Compound	Symmetry	System	Functional	Remark	Result	expt.
LaRuSi2	P21/m	-	r²SCAN	-	electrical resistivity at 300 K 43.2 μΩ-cm	-
BeAs2	I4122	-	r2SCAN+rVV10	-	volume per atom 17.9 Å³ per atom	-
SrMg2Pt2	I4/mmm	-	r²SCAN	-	volume per atom 21.6 Å³ per atom	-
SbI3	Cc	-	r2SCAN+rVV10	-	formation energy -0.33 eV/atom	SbI3 (BiI3 type, R-3): formation enthalpy -23 kcal/mol (298 K)
Nd4Cu3Sb4As4	P-42m	-	PBEsol, Reuss's bound at 300 K	-	PBEsol-calculated K_Reuss at 300 K 76.2 GPa	-
chalcopyrite LiInTe2	-	-	r²SCAN	-	volume per atom 33.4 Å³ per atom	-
BaB4O7	R-3	-	HSE	-	calculated bandgap 6.14 eV	-
LiBaAs	P63/mmc	-	HSE	-	calculated minimum direct band gap 1.55 eV	-
MgSn(BO3)2	R-3	-	r2SCAN+rVV10	without LO-TO splitting	highest-frequency Γ mode without LO–TO splitting 1250 1/cm	-
Li4Ca3Si4	Immm	-	a learned potential, harmonic, on a structure that the potential relaxed and DFT didn't	-	MLIP-predicted lowest ω_opt(Γ) (< 0 if imaginary) 69 1/cm; maximum phonon frequency at Γ from a machine-learned interatomic potential (no NAC) 447 1/cm; MLIP-predicted frequency of the softest cell-doubling mode (negative for an unstable mode) 37 1/cm; most negative phonon frequency (MLIP, 0 if no imaginary modes) 0 1/cm; maximum phonon frequency (machine-learning potential) 452 1/cm; average vibrational frequency calculated with a machine-learned force field 236 1/cm	-
KNaCu5P3	R3m	-	r2SCAN+rVV10	-	formation energy -0.26 eV/atom	-
MgBeCl4	Cmcm	-	LDA	-	TDDFT absorption depth at 30.4 nm 319.8 nm; TDDFT absorption depth at 58.4 nm 11.7 nm; TDDFT reflectance at 30.4 nm 0.33 %; TDDFT reflectance at 58.4 nm 9.5 %; optical penetration depth at 30.4 nm divided by that at 58.4 nm 27.2	-
LiAlSi2O6	P43	-	r²SCAN	-	formation energy -3.02 eV/atom	LiAlSi2O6 (α-spodumene, C2/c): formation enthalpy -3055 kJ/mol
BiTh2N2	I4/mmm	element: Bi	PBEsol, harmonic	-	one-dimensional root mean square displacement of bismuth atoms at 298 K (PBEsol) 0.147 Å	-
Bi2Si2Se3I2	P-3m1	temperature: 300	Boltzmann equation in PET-MAD (on a structure that the potential relaxed and DFT didn't)	-	average phonon thermal conductivity at 300 K from Boltzmann transport with an ML potential 3.80 W/m-K; κ_L along the highest-κ_L direction (BTE, MLIP, 300 K) 5.50 W/m-K; isotopically pure mean κ_L at 300 K (MLIP, BTE) 3.80 W/m-K; mode-averaged relative phonon linewidth ⟨Γ/ω⟩ (MLFF + BTE, 300 K) 3.1 %; κ-weighted median phonon MFP (MLIP, BTE, 300 K) 18.0 nm	-
CsHgIBr2	Pmm2	-	r2SCAN+rVV10	-	net magnetic moment μ 0.00 μB per atom	-
LiMgN	R-3m	gap: HSE06, wavelength: 589, thickness: 500	an independent-particle absorption spectrum (r2SCAN, shifted to HSE06's gap)	-	calculated energy of the absorption threshold above the fundamental gap 0.95 eV; variation of the optical absorption onset with polarisation 0.02 eV; α at λ = 589 nm 0.36 per μm; photovoltaic efficiency limit for an absorber thickness of 500 nm 10.2 %	-
AlTaO4	I41md	temperature: 300	r²SCAN	-	phonon thermal conductivity κ_ph in the direction where it is highest, from the Boltzmann equation with r2SCAN at 300 K 11.14 W/m-K; r2SCAN BTE phonon thermal conductivity κ_ph in the direction of poorest heat conduction at 300 K 10.26 W/m-K; r2SCAN Boltzmann-transport lattice thermal conductivity anisotropy (highest/lowest direction) at 300 K 1.09; isotopically pure average lattice thermal conductivity at 300 K (r2SCAN, BTE) 10.85 W/m-K; mean relative phonon linewidth at 300 K (BTE, r2SCAN) 1.9 %; Wigner coherence term as a fraction of the total lattice thermal conductivity at 300 K (r2SCAN, Boltzmann transport) 4 %	-
Ag2ZnI4	I-4	-	HSE06 with spin-orbit coupling	-	calculated bandgap 2.85 eV	-
LiHgGaF6	P-31c	-	r²SCAN	-	volume per atom 11.6 Å³ per atom	-
ilmenite-type TiSnO3	-	-	LDA	-	crystal density 4.91 g cm⁻³	-
KCu3Se3	Pm-3n	-	r2SCAN+rVV10	-	crystal density 5.08 g cm⁻³; energy relative to the most stable decomposition products 22 meV/atom; atomization energy per atom 3.55 eV/atom; density of states at the Fermi level 0.63 per eV per atom	-
SnO2	C2/m	no spin	r2SCAN+rVV10	-	volume per atom 13.9 Å³ per atom	SnO2 (P42/mnm): volume 11.91 Å³/atom (diffraction)
CaZn2Al2	I4/mmm	-	r2SCAN+rVV10	-	formation energy -0.33 eV/atom	-
KTlWO4	P-1	-	r2SCAN+rVV10	-	calculated derivative of the energy gap with respect to ln V 1.14 eV; dE_g/dP -61.0 meV per GPa	-
BiSBr	Pmmn	-	a calculation of effective masses (r2SCAN on HSE06+D3's structure, without spin-orbit coupling)	-	average effective mass of holes 0.81 m0; electron density-of-states effective mass 1.06 m0; electron effective mass in the lightest direction 0.08 m0; largest principal value of the conduction-band effective mass tensor 1.40 m0; interband spacing to the next-higher band at the electron band edge 0.00 eV; DOS effective mass m_d* for holes 1.69 m0	-
TiGe2TeF6	P1	-	r2SCAN+rVV10	-	crystal density 3.95 g cm⁻³; energy relative to the most stable decomposition products 90 meV/atom; atomization energy per atom 4.50 eV/atom	-
K2NaCrF6	Fm-3m	-	r2SCAN+U	-	formation energy -3.15 eV/atom	-
KSnAs	P63mc	-	r2SCAN+rVV10 with independent particles and r2SCAN+rVV10's gap, at long wavelengths	-	independent-particle birefringence Δn in the long-wavelength limit 0.391; independent-particle refractive index in the long-wavelength limit 3.10	-
ZrP2O6	R-3	-	HSE	-	calculated minimum direct band gap 5.83 eV	-
HgMnS2	P-4m2	-	r2SCAN, averaged at 300 K	-	average effective mass of holes 2.74 m0	-
KReO4	I41/amd	-	r²SCAN	-	formation energy -2.02 eV/atom	KReO4 (tetragonal, I41/a): formation enthalpy -1098 kJ/mol, or -1.897 eV/atom